First-principles data

Calculations on Na2LiBiO4 [P-1] with r2SCAN+rVV10 yield a ΔHf of -1.6 eV per atom.
Calculations on the (010) surface of Ca8Ga12O25(O2) [Amm2] with r²SCAN (remark: perhaps lowered by a distortion) yield a surface energy γ of 1.2 J/m2.
With r²SCAN, we obtain for Ti9Be4C9 [R-3m, rhombohedral] a ΔHf of -0.8 eV per atom.
Calculations on AcVO4 [Cmcm] (no spin) with r²SCAN yield a theoretical band-gap energy of 3.7 eV.
Calculations on a MoTeO6(10-2) slab [P21, monoclinic] with r2SCAN+U yield a NH3 adsorption energy at a metal or metalloid cation site of -1.36 eV.
Calculations on bcc gold with r²SCAN yield a volume per atom of 18 Å³ per atom. In the lab, Au (Fm-3m) shows a volume of 16.96 Å³/atom (diffraction).
Calculations on wurtzite manganese(II) selenide with r2SCAN+rVV10, without spin-orbit coupling, averaged at 300 K, over all directions yield an average effective mass of holes of 1.40 m0.
With r²SCAN, we obtain for Ti2O3F2 [Cmmm] a bulk elastic modulus of 177 GPa.
With r²SCAN, we obtain for the (11-21) surface of LaMgPd [P-62m] a surface energy γ of 0.9 J/m2.
With r²SCAN, we obtain for VAl4 [Cm, monoclinic] a bulk elastic modulus of 102 GPa.
Calculations on a Ba3Sn2Te6(0001) slab [R-3c, rhombohedral] with r²SCAN yield a surface energy γ of 0.3 J/m2.
Calculations on IrSiP [Pmn21, orthorhombic] with HSE06 yield a theoretical band-gap energy of 0.5 eV.